Simulation summary

At the HSE06+D3(BJ) level, C3Se8 (P-1, #2) shows a computed minimum vertical band gap of 2.043 eV. At the hybrid DFT (HSE06) level, PbS2Zn (I-42d, #122) shows a mean atomic volume of 25 Å^3/atom. According to AM05, Bi2Hf3RuZr3 (P-62m, #189) has a heat of formation of -0.4 eV/atom. According to DFT (LDA), MoPt (Pmma) has a D(E) averaged from about 0.2 eV below to about 0.2 eV above EF of 0.752 states/eV per atom and a mean magnitude of the group velocity on the Fermi surface of 3.663 10⁵ m/s. According to TM, CrHf3Se8 (P-3m1, #164) (remark: doubtful: it includes the strain energy of another functional's geometry) has a heat of formation of -1.1 eV/atom. At the SevenNet-l3i5 (machine-learned potential) level, Mg3Nb2Se8 (C2/m) shows a bulk modulus B of 42 GPa. According to DFT (PBEsol), Ag2BeGeSe4 (Ama2, #40) has a heat of formation of -0.2 eV/atom. According to r²SCAN+D3(BJ)-ATM, LiH4PCO3 (P21/c, #14) (uniaxial [010] strain of +2.4%) (remark: doubtful) has a harmonic average of the effective mass of holes over crystal directions of 4.034 mₑ. At the TM level, Co7Sn (Fm-3m, #225) shows a D(E) averaged from about 0.2 eV below to about 0.2 eV above EF of 0.885 states/eV per atom, a spin polarization near EF of -61.65 % and a largest atomic spin magnetic moment of 1.791 μB. At the vdW-DF-C09 level, Sn3S2Te4 (P3m1) shows a D(E) averaged from about 0.2 eV below to about 0.2 eV above EF of 0.313 states/eV per atom. At the DFT (PBEsol) level, Al2In2SbTe3 (Imm2, #44) shows a D(E) averaged from about 0.2 eV below to about 0.2 eV above EF of 0.345 states/eV per atom. According to hybrid DFT (HSE06), SrPdIn3Ga (Cm) (-0.5% uniaxial strain along [010]) has a D(E) averaged from about 0.4 eV below to about 0.4 eV above EF of 0.330 states/eV per atom, a strain energy per atom of 0.165 meV/atom and a uniaxial stress (tension positive) of -0.399 GPa. At the optB88-vdW level, AlGaOSc6 (P42/mmc, #131) (remark: doubtful: it includes the strain energy of another functional's geometry) shows an energy per atom referenced to the F-43m atomic arrangement of 0.071 meV/atom. At the DFT (LDA) level, RuSc6Se2 (P-62m, #189) (pressure: 6 GPa) shows a D(E) averaged from about 0.2 eV below to about 0.2 eV above EF of 0.960 states/eV per atom. According to PET-OMat-S (machine-learned potential), ordered Ta0.5Nb0.5Pt2 (P-3m1, #164) has a lowest zone-center optical phonon frequency (negative if imaginary) of -89.22 cm⁻¹. According to DFT (PBEsol), As2CsFe2 (I4/mmm, #139) has a polycrystalline transverse sound velocity of 2.183 km s⁻¹ and an elastic-constant Debye temperature TD of 262.8 K. Experimentally, it has a Debye temperature of 275 K (ThCr2Si2-type tetragonal, single crystal, calorimetric, specific heat). According to hybrid DFT (HSE06), Mg7S5Se2 (R-3m, #166) (ε_biax = -1.6% in the (0001) plane) has a computed band-gap energy of 2.8 eV. At the DFT (r2SCAN) level, Ge2Si3 (Imma) shows a heat of formation of 0.0 eV/atom. According to DFT (r2SCAN), F3HLi4 (Pm-3m, #221) (uniaxial [111] strain of +0.75%) has a computed band-gap energy of 8.0 eV. At the DFT (PBEsol) level, CaHfN2 (Pmmn, #59) (remark: doubtful) shows a CBM effective mass of 0.33 mₑ. At the DFT (PBEsol) level, C6CrNbTa4 (P2/m, #10) shows a computed band-gap energy of 0.0 eV. At the DFT (r2SCAN) level, LaRbS2 (R-3m, #166) shows a C13 of 23.31 GPa, a C33 of 61.28 GPa, a C44 of 22.16 GPa, a Poisson's ratio from the Hill-averaged bulk and shear moduli of 0.256, a longitudinal sound speed in the polycrystalline material of 4.293 km s⁻¹ and a polycrystalline transverse sound velocity of 2.458 km s⁻¹. According to PET-OMat-S (machine-learned potential), HgAlSbS (R3m) has a lowest zone-center optical phonon frequency (negative if imaginary) of 27.16 cm⁻¹. At the HSE06+D3(BJ) level, C4N5Se3 (P-1, #2) (ε_biax = -1% in the (001) plane) shows a computed band-gap energy of 0.0 eV.